DFT results

B1 ScS, at 2 gigapascals | MACE-MPA-0 (machine-learned potential) | volume per atom 17.3 Å³ per atom [measured: ScS (Fm-3m) at ambient pressure: volume = 17.23 Å³/atom (diffraction)]
FeSi-type PtAl | r2SCAN meta-GGA | volume per atom 14.5 Å³ per atom